Simulation summary

[DFT (PBEsol)] CeAu2Mg [Fm-3m]: volume per atom = 21.2 Å^3/atom
[LAK] Sn₃GeRuP₄ [P1, triclinic]: m_e* = 0.27 mₑ
[DFT (r2SCAN)] Rb₂LaBiTe₃S [Pm, monoclinic]: static relative permittivity = 18.9
[r2SCAN-L] WMo2VC4 [Pmm2] (remark: doubtful: it includes the strain energy of another functional's geometry): enthalpy of formation = -0.20 eV atom⁻¹
[DFT (PBEsol)] Cu₂GeS₂Se [Imm2, orthorhombic] (remark: without LO-TO splitting): highest Γ-point phonon frequency = 377 1/cm
[hybrid DFT (HSE06)] K₂Li₄BiSb [Pmm2, orthorhombic], -2.25% [001] uniaxial strain: theoretical electronic band gap = 1.14 eV
[DFT (r2SCAN)] antiperovskite Sc₃InN [Pm3̄m, cubic], -3% [111] uniaxial strain (remark: without LO-TO splitting): highest Γ-point phonon frequency = 494 1/cm
[DFT (PBEsol)] HfZr2TiN2 [Amm2]: DOS within ~0.2 eV of E_F = 0.502 states/eV per atom, intraband plasma frequency ω_p (isotropic average) = 3.738 eV, orientationally averaged ρλ figure of merit = 14.24 10⁻¹⁶ Ω m²
[PET-OMat-S (machine-learned potential)] Mo₆RhAg [Pm3̄, cubic] (remark: without LO-TO splitting): highest Γ-point phonon frequency = 241 1/cm
[DFT-LDA] WNb [P4₂/mmc, tetragonal]: DOS within ~0.2 eV of E_F = 0.957 states/eV per atom
[r2SCAN+rVV10] HfMoS₄ [C2/c, monoclinic]: frequency of the lowest Γ-point optical mode (negative values denote imaginary frequencies) = -134.4 1/cm
[hybrid DFT (HSE06)] CoIn4 [Pm-3m] (remark: doubtful: it includes the strain energy of another functional's geometry): enthalpy of formation = 0.15 eV atom⁻¹
[DFT (PBEsol)] Mg2Sc6O [Fm-3m]: enthalpy of formation = -0.69 eV atom⁻¹
[hybrid DFT (HSE06)] KTaO₃ [Cmmm, orthorhombic]: theoretical lowest direct bandgap = 4.258 eV [experiment: KTaO3 (Pm-3m): smallest direct gap 4.35 eV (single crystal, spectroscopic ellipsometry)]
[DD-RSH-CAM] AuBr₃ [P1̄, triclinic], at 4.5 gigapascals: theoretical electronic band gap = 1.40 eV
[hybrid DFT (HSE06)] TiAl₇ [Fm3̄m, cubic] (remark: doubtful: it includes the strain energy of another functional's geometry): enthalpy of formation = -0.14 eV atom⁻¹
[B3PW91] ordered BeS₀.₅Se₀.₅ [P4̄m2, tetragonal]: theoretical electronic band gap = 3.84 eV
[DFT (PBEsol)] Cu₄Zr₂Se₃S₃ [Cm, monoclinic], (001)-plane biaxial strain: -4.5%: theoretical electronic band gap = 0.00 eV
[DFT (PBEsol)] CaLiYIn [F-43m] (remark: without LO-TO splitting): highest Γ-point phonon frequency = 271 1/cm
[DFT-LDA] BaSr2SnO [P4/mmm]: volume per atom = 27.1 Å^3/atom
[rVV10] Zr2SnPtS8 [P3m1]: C13 = 16.55 GPa, C33 = 38.78 GPa, C44 = 11.52 GPa, ν_VRH = 0.248
[PET-OMAD-S (machine-learned potential)] KIrSe₂ [R3̄m, rhombohedral]: enthalpy of formation = -0.65 eV atom⁻¹
[DFT (PBEsol)] Ru₂CuAl₃ [Cmmm, orthorhombic], at 7.5 gigapascals: frequency of the lowest Γ-point optical mode (negative values denote imaginary frequencies) = 142.8 1/cm
[DFT (r2SCAN)] PtPd₂ [Cmcm, orthorhombic], -4.5% [001] uniaxial strain: DOS within ~0.2 eV of E_F = 1.691 states/eV per atom, total energy per atom referenced to zero strain = 5.277 meV atom⁻¹, stress along the uniaxial loading direction (positive for tension) = -2.320 GPa